Calculated properties

| compound | symmetry | system | expt. | method | formation enthalpy [eV per atom] |
|---|---|---|---|---|---|
| CuTeCl | Pm | - | - | r2SCAN+rVV10 | -0.40 |
| LiMoNO | P63mc | - | - | DFT-PBE | -1.37 |
| FeNbV2O8 | Cm | - | - | r2SCAN+U | -2.44 |
| rhombohedral AlBiO3 | - | - | - | r2SCANh | -2.26 |
| BiCl6Cs2Cu | P4/mmm | - | - | HSEsol | -1.41 |
| BP | P63mc | - | BP (F-43m): formation enthalpy = -115 kJ/mol (give or take 0.024, from β-rhombohedral boron and white phosphorus, at 298 K, by fluorine combustion calorimetry) | DFT-PBE | -0.43 |
| AlGe2O6Rb | C2 | - | - | r2SCAN+rVV10 | -2.24 |
| Al2S4Zn | P3m1 | - | - | DFT-r2SCAN | -1.08 |
| KIr2Sb2 | I4/mmm | no spin | - | DFT-r2SCAN | -0.36 |
| HgTe4Y2 | Pm | - | - | DFT-r2SCAN | -1.19 |
| Ti2FeRu | Fm-3m | - | - | DFT-r2SCAN | -0.51 |
| H7K2Ni | R-3m | - | - | DFT-PBE | -0.16 |
| Na4TaO4Cl | C2/m | - | - | DFT-PBE | -2.08 |
| Cl7CsFeW | P42/mmc | - | - | r2SCAN+rVV10 | -1.39 |
| Br2Cl2Cs2Sr | I212121 | - | - | r2SCAN+rVV10 | -2.36 |
| AsCuKNa | Amm2 | - | - | DFT-r2SCAN | -0.42 |
| H6MgNi | P42/mmc | - | - | DFT-r2SCAN | -0.07 |
| Ra2MnReO6 | P-3m1 | - | - | DFT-r2SCAN | -2.36 |
| ClKO4 | P6222 | - | ClKO4 (Pnma): formation enthalpy = -433.46 kJ/mol (298 K) | DFT-r2SCAN | -0.71 |
| CoO4Tc | Cmmm | - | - | r2SCAN+U+rVV10 | -1.48 |
| KNaS | Pnma | - | - | DFT-r2SCAN | -1.30 |
| O6PoTi2 | P-31m | - | - | r2SCAN+rVV10 | -2.64 |
| ordered Mg0.5Cd0.5Te | R3m | - | - | r2SCAN+rVV10 | -0.77 |
| H8Mg2Y5 | I4/mmm | - | - | DFT-r2SCAN | -0.65 |